Calculations on C3H3S2I (Cmcm) with r²SCAN+D4 yield a mean atomic volume of 18 Å3/atom.

Calculations on Sc3Co2Cd (P4/mmm) with r2SCAN yield a mean atomic volume of 18 Å3/atom.

Calculations on LiMgNiSn (F-43m) with r2SCAN yield a mean atomic volume of 15 Å3/atom.

Calculations on Sc2TcO5 (C2/c) with r2SCAN yield a mean atomic volume of 12 Å3/atom.

With r2SCAN, we obtain for Sc3Ni2As2 (R-3m) a mean atomic volume of 18 Å3/atom.

Calculations on Li2YGa (Pmma) with PBE yield a mean atomic volume of 21 Å3/atom.

Calculations on KVF3 (P-1) with PBE yield a mean atomic volume of 17 Å3/atom. In the lab, KVF3 (Pm-3m) shows a volume of 14.10 Å³/atom (diffraction).

Calculations on BaLaTi2O6 (P4/mmm) with r2SCAN yield a mean atomic volume of 12 Å3/atom.

With r2SCAN, we obtain for NpPtBi (F-43m) a mean atomic volume of 26 Å3/atom.

Calculations on CsNaRe2O8 (P-3m1) with r2SCAN yield a mean atomic volume of 21 Å3/atom.

Calculations on Ne2LuInF6 (Fm-3m) with r2SCAN yield a mean atomic volume of 15 Å3/atom.

Calculations on PtSnF8 (C2) with r²SCAN+rVV10 yield a mean atomic volume of 12 Å3/atom.

With r2SCAN, we obtain for ErScCuZn (P4/nmm) a mean atomic volume of 19 Å3/atom.

Calculations on MnFeF5 (C2) with r²SCAN+U yield a mean atomic volume of 12 Å3/atom.

With LAK, we obtain for NaBeP (F-43m) a mean atomic volume of 15 Å3/atom.

Calculations on cadmium sulfide (P63/mmc) with PBE yield a mean atomic volume of 21 Å3/atom. Measurements on CdS (F-43m) find a volume of 24.81 Å³/atom (diffraction).

With r2SCAN, we obtain for barium iron molybdate (P-6m2) a mean atomic volume of 14 Å3/atom. As measured, Ba2FeMoO6 (Fm-3m) has a volume of 13.13 Å³/atom (diffraction).

Calculations on Cs2AgGdBr6 (Fm-3m) with r2SCAN yield a mean atomic volume of 36 Å3/atom.

Calculations on NaH2SO4(HSO4) (P1) with r²SCAN+rVV10 yield a mean atomic volume of 12 Å3/atom.

Calculations on Be2InF7 (C2) with PBE yield a mean atomic volume of 13 Å3/atom.

Calculations on KZn2I5 (C2) with r2SCAN yield a mean atomic volume of 43 Å3/atom.

Calculations on Mn4H7 (P-43m) with r2SCAN yield a mean atomic volume of 7 Å3/atom.

With r²SCAN+rVV10, we obtain for NdTcB2O8 (C2) a mean atomic volume of 15 Å3/atom.

Calculations on tetragonal La-1111 with r2SCAN yield a mean atomic volume of 18 Å3/atom. When LaFeAsO (P4/nmm) is measured, the volume is 17.79 Å³/atom (diffraction).